compound & symmetry & method & result & expt. \\
\hline
Ga2SrAs2 & P6_3/mmc & r²SCAN & highest vibration at Γ, without the longitudinal shift 275 cm⁻¹ & - \\
YLi9 & P4/mmm & r²SCAN & highest vibration at Γ, without the longitudinal shift 346 cm⁻¹; lowest optical vibration 60 cm⁻¹; frequency of Y in step with its own copies 80 cm⁻¹ & - \\
elpasolite Cs2NaYBr6 & Fm-3m & r2SCAN+rVV10 & highest vibration at Γ, without the longitudinal shift 207 cm⁻¹; strongest Raman line between 120 and 400 cm⁻¹ 185 cm⁻¹; scattering efficiency of the strongest Raman line between 120 and 400 cm⁻¹ 39.5 10⁻⁹ per cm and steradian; scattering efficiency of all the Raman lines between 120 and 400 cm⁻¹, longitudinal ones aside 45.2 10⁻⁹ per cm and steradian; share of the strongest Raman line between 120 and 400 cm⁻¹ in the spectrum's area 18 % & - \\
B2OS2 & Cmcm & r2SCAN+rVV10 & highest vibration at Γ, without the longitudinal shift 1426 cm⁻¹; strongest Raman line between 120 and 400 cm⁻¹ 197 cm⁻¹; scattering efficiency of the strongest Raman line between 120 and 400 cm⁻¹ 125.9 10⁻⁹ per cm and steradian; scattering efficiency of all the Raman lines between 120 and 400 cm⁻¹, longitudinal ones aside 269.4 10⁻⁹ per cm and steradian; share of the strongest Raman line between 120 and 400 cm⁻¹ in the spectrum's area 12 % & - \\
zircon-type VYO4 & - & r²SCAN & highest vibration at Γ, without the longitudinal shift 914 cm⁻¹; strongest Raman line between 700 and 1400 cm⁻¹ 914 cm⁻¹; scattering efficiency of the strongest Raman line between 700 and 1400 cm⁻¹ 329.5 10⁻⁹ per cm and steradian; scattering efficiency of all the Raman lines between 700 and 1400 cm⁻¹, longitudinal ones aside 534.6 10⁻⁹ per cm and steradian; share of the strongest Raman line between 700 and 1400 cm⁻¹ in the spectrum's area 31 % & highest zone-centre phonon = 891.1 cm⁻¹ (Raman) \\
NbRbO3 & R3m & r²SCAN & highest vibration at Γ, without the longitudinal shift 609 cm⁻¹; strongest Raman line between 120 and 400 cm⁻¹ 294 cm⁻¹; scattering efficiency of the strongest Raman line between 120 and 400 cm⁻¹ 1771.4 10⁻⁹ per cm and steradian; scattering efficiency of all the Raman lines between 120 and 400 cm⁻¹, longitudinal ones aside 3899.7 10⁻⁹ per cm and steradian; share of the strongest Raman line between 120 and 400 cm⁻¹ in the spectrum's area 29 % & - \\
ZnIBr & P222_1 & r2SCAN+rVV10 & highest vibration at Γ, without the longitudinal shift 222 cm⁻¹; strongest Raman line between 120 and 400 cm⁻¹ 137 cm⁻¹; scattering efficiency of the strongest Raman line between 120 and 400 cm⁻¹ 614.2 10⁻⁹ per cm and steradian; scattering efficiency of all the Raman lines between 120 and 400 cm⁻¹, longitudinal ones aside 638.0 10⁻⁹ per cm and steradian; share of the strongest Raman line between 120 and 400 cm⁻¹ in the spectrum's area 58 % & - \\
Cs2KLuF6 & Fm-3m & r²SCAN & highest vibration at Γ, without the longitudinal shift 499 cm⁻¹ & - \\
AlAgCs2F6 & R-3m & r2SCAN+rVV10 & highest vibration at Γ, without the longitudinal shift 637 cm⁻¹; scattering efficiency of the strongest Raman line above 50 cm⁻¹ 3.7 10⁻⁹ per cm and steradian; scattering efficiency of all the Raman lines above 50 cm⁻¹, longitudinal ones aside 17.6 10⁻⁹ per cm and steradian; share of the strongest Raman line in the spectrum's area 21 % & - \\
hexagonal La2O2S & P-3m1 & r2SCAN+rVV10 & highest vibration at Γ, without the longitudinal shift 411 cm⁻¹; strongest Raman line between 120 and 400 cm⁻¹ 350 cm⁻¹; scattering efficiency of the strongest Raman line between 120 and 400 cm⁻¹ 274.6 10⁻⁹ per cm and steradian; scattering efficiency of all the Raman lines between 120 and 400 cm⁻¹, longitudinal ones aside 467.5 10⁻⁹ per cm and steradian; share of the strongest Raman line between 120 and 400 cm⁻¹ in the spectrum's area 51 % & - \\
PtBaS6 & R-3 & r²SCAN & highest vibration at Γ, without the longitudinal shift 494 cm⁻¹; frequency of the strongest Raman line 329 cm⁻¹; scattering efficiency of the strongest Raman line above 50 cm⁻¹ 29687.8 10⁻⁹ per cm and steradian; scattering efficiency of all the Raman lines above 50 cm⁻¹, longitudinal ones aside 93873.4 10⁻⁹ per cm and steradian; share of the strongest Raman line in the area of all above 50 cm⁻¹, longitudinal ones aside 32 % & - \\
RhV3H & P4_2/mmc & r2SCAN+rVV10 & highest vibration at Γ, without the longitudinal shift 1702 cm⁻¹; lowest optical vibration 128 cm⁻¹; frequency of H in step with its own copies 1409 cm⁻¹ & - \\